Compound  Space group  System  Functional  Result  expt.
FeGaMnW  No. 216  -  r2SCAN meta-GGA  unit cell dimension a 5.825 Å; theoretical density 12.24 g/cc; mean nearest-neighbor separation 2.522 Å  -
AgFeSc2  No. 123  -  DFT (PBEsol)  unit cell dimension a 3.100 Å; c-axis lattice parameter 7.024 Å; theoretical density 6.239 g/cc; mean nearest-neighbor separation 2.733 Å  -
Cl4Li2Mn  No. 121  +1.6% biaxial strain in the (001) plane  DFT (PBEsol)  unit cell dimension a 5.627 Å; c-axis lattice parameter 10.45 Å; theoretical density 2.114 g/cc; mean nearest-neighbor separation 2.341 Å; smallest first-neighbour distance of lithium 2.370 Å; longest Li–neighbour distance in the first coordination sphere 2.370 Å  -
C5H14ClN3  No. 14  at 8 GPa  HSE06+D3  unit cell dimension a 6.475 Å; b-axis lattice constant 11.28 Å; c-axis lattice parameter 9.352 Å; theoretical density 1.668 g/cc; mean nearest-neighbor separation 1.148 Å; smallest first-neighbour distance of chlorine 2.028 Å  C5H14ClN3 (P21/c): a = 6.969 Å (120 K, X-ray diffraction, on the paper's own axes)
BaSrAu3  Amm2  at 4 GPa  r2SCAN meta-GGA  unit cell dimension a 4.646 Å; b-axis lattice constant 4.028 Å; c-axis lattice parameter 28.77 Å; theoretical density 10.07 g/cc; mean nearest-neighbor separation 2.963 Å; smallest first-neighbour distance of gold 2.677 Å  -
Ga4In2S3Se2Te  No. 8  -  HSE06+D3  unit cell dimension a 17.12 Å; b-axis lattice constant 3.809 Å; c-axis lattice parameter 10.10 Å; theoretical density 4.666 g/cc; mean nearest-neighbor separation 2.445 Å; β angle of the conventional unit cell 105.8 °  -
AgGaS2  No. 156  -1.5% uniaxial strain along [11-20]  HSE06 hybrid DFT  unit cell dimension a 3.751 Å; c-axis lattice parameter 6.803 Å; theoretical density 5.064 g/cc; mean nearest-neighbor separation 2.402 Å; smallest first-neighbour distance of silver 2.445 Å; longest Ag–neighbour distance in the first coordination sphere 2.773 Å  unstrained AgGaS2 (chalcopyrite, I-42d): density 4.72 g/cm³ (X-ray)
rock-salt GaTe  -  -  DFT (PBEsol)  unit cell dimension a 5.792 Å; theoretical density 6.745 g/cc; mean nearest-neighbor separation 2.896 Å  GaTe (monoclinic, C2/m): density 5.44 g/cm³